First-principles data

PET-OMat-S (machine-learned potential) predicts that Li2CdSTe (P3m1, trigonal) (+4.5% biaxial strain in the (0001) plane) has a strain energy of 17.27 meV per atom and a direction-averaged in-plane stress σ_ip (positive for tension) of 2.557 GPa.

r²SCAN+SOC gives Mn2CoGa (P4/mmm, tetragonal) a net magnetic moment μ of 2.02 μ_B/atom. When Mn2CoGa (F-43m) is measured, the saturation moment per atom is 0.495 μB (polycrystal, 5 K, SQUID).

PBEsol gives Ba2TaNbO7 (Amm2, orthorhombic) (remark: doubtful) a directional harmonic mean hole mass ⟨1/m_h*⟩⁻¹ of 1.813 mₑ.

RPA@r²SCAN gives LaAu (P63/mmc, hexagonal) an E_form of -0.59 eV/atom.